DFT results

the titanium niobium oxide TiNbO4 in Aem2, no. 39 was studied in r²SCAN, where its energy of formation equals -2.94 eV/atom.
Within r²SCAN, the silver gallium oxide Ag2GaO4 in I4_1/amd, no. 141 is found to have a volume of 13.1 Å³/atom.
Within r²SCAN, the praseodymium iron boride PrFeB4 in I4/mmm, no. 139 (remark: 4f levels left out) is found to have a calculated band gap of 0.00 eV.
Within r²SCAN, SrHf(AsO4)2 in C2/m is found to have a density of 5.07 g/cm³, an energy above competing phases of 7 meV/atom and a cohesive energy of 5.45 eV/atom.
the titanium oxide TiO2 in C2/m, no. 12 was studied in r²SCAN, where its binding energy of a hydrogen-like acceptor equals 3.3 meV, its orbital radius of a hydrogen-like acceptor equals 23.5 Å and its static permittivity that screens a point charge equals 97.2.
RbKHfO2(O2) in Pca2_1, no. 29 was studied in r²SCAN, where its net moment equals 0.00 μB/atom.
In in Cmce, no. 64 was studied in r2SCAN+rVV10, where its energy of formation equals 0.00 eV/atom.
Within r²SCAN, the actinium silver oxide AcAgO3 in Pnma, no. 62 is found to have a shear modulus of 38 GPa and a Young's modulus of 102 GPa.
Within r²SCAN, the tantalum oxide Ta3O2 in P4/mmm, no. 123 is found to have an energy of formation of -1.48 eV/atom.
Na3As in Fm-3m was studied in r2SCAN+rVV10, where its net moment equals 0.00 μB/atom.
the lead bismuth vanadium oxide PbBiVO5 in P-1, no. 2 was studied in r²SCAN, where its shear modulus equals 18 GPa and its Young's modulus equals 42 GPa.
Within r²SCAN, the ZnFe2(SeO4)4(0 0 1) surface in P-1, no. 2 is found to have an adsorption energy of NO by r2SCAN of 3.28 eV.
Within r2SCAN+rVV10, Cs2TeS2 in Cmc2_1, no. 36 is found to have a density of 4.27 g/cm³, an energy above competing phases of -38 meV/atom and a cohesive energy of 3.09 eV/atom.
Within r2SCAN+rVV10, BiB3O6 in C2, no. 5 is found to have a bulk modulus of 55 GPa. In the lab, BiB3O6 (C2) shows a bulk modulus of 38 GPa (high-pressure powder XRD).
Within r2SCAN+U, CaMnGeO4 in P21/c is found to have a net moment of 0.00 μB/atom.
Within r²SCAN, the (1 1 2) face of Fe-Co compound Fe13Co3 in P4/mmm, no. 123 is found to have a surface energy of 2.75 J/m2.
ordered HgTe0.2S0.8 in I-4, no. 82 was studied in HSE06, where its calculated band gap equals 0.26 eV.
the yttrium bismuth oxide YBi3O6 in R-3, no. 148 was studied in HSE06, where its net moment equals 0.00 μB/atom.
Within r²SCAN, the sodium scandium nitride NaSc6N2 in P-3m1, no. 164 is found to have an energy of formation of -0.88 eV/atom.
Ba2Sr2HfZr3O12 in P21 was studied in HSE06, where its calculated band gap with spin-orbit coupling equals 5.04 eV.
the Hf-Pd-Zn compound HfPd2Zn in Fm-3m, no. 225 was studied in r²SCAN, where its net moment equals 0.00 μB/atom.
the NiZr2N2Se2(0001) surface in R-3m, no. 166 was studied in r²SCAN (remark: may be polar), where its surface energy equals 1.82 J/m2.
CsLa2SbTe2 in P-3m1, no. 164 was studied in r2SCAN+rVV10, where its volume equals 40.0 Å³/atom.
Ta2Ni23CuIn4Te4 in Amm2, no. 38 was studied in r²SCAN, where its density equals 9.68 g/cm³, its energy above competing phases equals 30 meV/atom, its cohesive energy equals 4.45 eV/atom and its states at Fermi level equals 0.33 per eV per atom.
the NaBiSiO5(1 1 0) surface in P-1, no. 2 was studied in the study of adsorption in HSE06+D4 (starting from r2SCAN's structures), where its adsorption energy of H by HSE06+D4 equals -2.93 eV.
Within r²SCAN, the manganese scandium nitride Mn4ScN5 in C2/m, no. 12 is found to have a density of 5.77 g/cm³, an energy above competing phases of 32 meV/atom, a cohesive energy of 4.96 eV/atom and a states at Fermi level of 0.31 per eV per atom.
Ge in P4_32_12, no. 96 was studied in r²SCAN, where its net moment equals 0.00 μB/atom.
Within r²SCAN, the lanthanum tantalum oxide La5Ta2O12 in C2/m, no. 12 is found to have a net moment of 0.00 μB/atom.
Within the study of a defect (r2SCAN+rVV10, against HSE06's band edges), B on C's site in CH in P-3m1 is found to have a defect's formation energy in mid-gap, under the growth that favours it of 1.66 eV.
KLa2Y2In2N3 in R-3m, no. 166 was studied in r²SCAN, where its volume equals 22.5 Å³/atom.
the cesium indium antimonide CsInSb in C2/m, no. 12 was studied in HSE06, where its calculated band gap equals 0.74 eV.
ZnAl2SnAs4 in I-42m was studied in HSE06+D3, where its energy of formation equals -0.38 eV/atom.